Computed values

TiMo2NbO8 in No. 35 was studied in LAK (remark: doubtful: it includes the strain energy of another functional's geometry), where its E_f equals -2.6 eV/atom.

Within PBE, PbZn3SeSTe2 in Cm is found to have an E_f of -0.5 eV/atom.

Within PET-MAD-S 1.6 (machine-learned potential), a sheet of ScTeCl is found to have an E_f of -1.6 eV/atom.

AlB5N3P3 in No. 38 was studied in LDA, where its E_f equals -0.2 eV/atom.

HfV3O8 in No. 10 was studied in PBEsol, where its E_f equals -2.7 eV/atom.

Na3Li3MnO4 in No. 186 was studied in PBE+U, where its E_f equals -1.7 eV/atom.

Within PET-MAD-S 1.6 (machine-learned potential), 4H-ZnS in P63mc (started as P63mc (form 1)) is found to have an E_f of -1.0 eV/atom. In the lab, ZnS (phase not stated) shows a formation enthalpy of -202.9 kJ/mol (298 K).

Pb3C2Ge in No. 156 was studied in LDA, where its E_f equals 1.2 eV/atom.

Al8P2As3Sb3 in P3m1 was studied in PBE, where its E_f equals -0.3 eV/atom.

Within PBEsol, MoPt2-type VPt2 is found to have an E_f of -0.6 eV/atom. As measured, VPt2 (Immm) has a formation enthalpy of -111.6 kJ/mol (direct synthesis calorimetry at 1473 K).

Within r2SCAN, CuAu-ordered Ga0.5Al0.5N is found to have an E_f of -1.2 eV/atom.

Within PET-MAD-S 1.6 (machine-learned potential), CdGa2S4 in No. 82 is found to have an E_f of -0.9 eV/atom.

Within PET-OMat-S (machine-learned potential), Pd3Cu3Sn2 in No. 160 is found to have an E_f of -0.2 eV/atom.

Si2HfMo2N5 in No. 160 was studied in PBE (remark: doubtful: it includes the strain energy of another functional's geometry), where its E_f equals -0.4 eV/atom.

Within MACE-MPA-0 (machine-learned potential), Zn7S6Se in No. 44 is found to have an E_f of -0.8 eV/atom.

Within PBEsol, BaPbBr6 in R-3m is found to have an E_f of -1.2 eV/atom.

SiC in No. 187 was studied in PBE (remark: doubtful: it includes the strain energy of another functional's geometry), where its E_f equals 1.0 eV/atom. Experimentally, SiC (β, cubic, F-43m) has a formation enthalpy of -65.3 kJ/mol (298 K).

Y2InVO7 in No. 8 was studied in PBE, where its E_f equals -2.8 eV/atom.

Within rev-vdW-DF2, W3MoTe8 in Imm2 is found to have an E_f of -0.1 eV/atom.

Zr2N2O in No. 6 was studied in r2SCAN (remark: doubtful: it includes the strain energy of another functional's geometry), where its E_f equals -2.3 eV/atom.

Within r2SCAN, PtNi3Pb2Si2 in No. 6 (remark: doubtful: it includes the strain energy of another functional's geometry) is found to have an E_f of -0.2 eV/atom.

TaIrSi in No. 62 was studied in LDA (remark: doubtful: it includes the strain energy of another functional's geometry), where its E_f equals -0.8 eV/atom.

ordered Ta0.4Nb0.6C in No. 71 was studied in r2SCAN, where its E_f equals -0.7 eV/atom.

Within PET-OMat-S (machine-learned potential), Cd3HgZn2S6 in No. 8 is found to have an E_f of -0.6 eV/atom.

Sr2ZrHfS6 in No. 164 was studied in SevenNet-0 (machine-learned potential), where its E_f equals -1.7 eV/atom.

HfO2 in No. 12 was studied in r2SCAN (remark: doubtful: it includes the strain energy of another functional's geometry), where its E_f equals -3.8 eV/atom. Measurements on HfO2 (phase not stated) find a formation enthalpy of -1145.5 kJ/mol.

Cd2SeTe in P3m1 was studied in PBE, where its E_f equals -0.5 eV/atom.

Within PBE, Dy2FeAl in P63cm is found to have an E_f of -0.2 eV/atom.

Within PBEsol, Sr2ZrRuO6 in P4/mmm (remark: not the ground state) is found to have an E_f of -2.6 eV/atom.

Within PBEsol, NiAuIn in No. 156 is found to have an E_f of -0.1 eV/atom.

Within PBE+D3(BJ), Sn3ZrSe6Te2 in No. 6 is found to have an E_f of -0.5 eV/atom.

Within PBEsol, Pb2HfSnO6 in No. 107 is found to have an E_f of -2.1 eV/atom.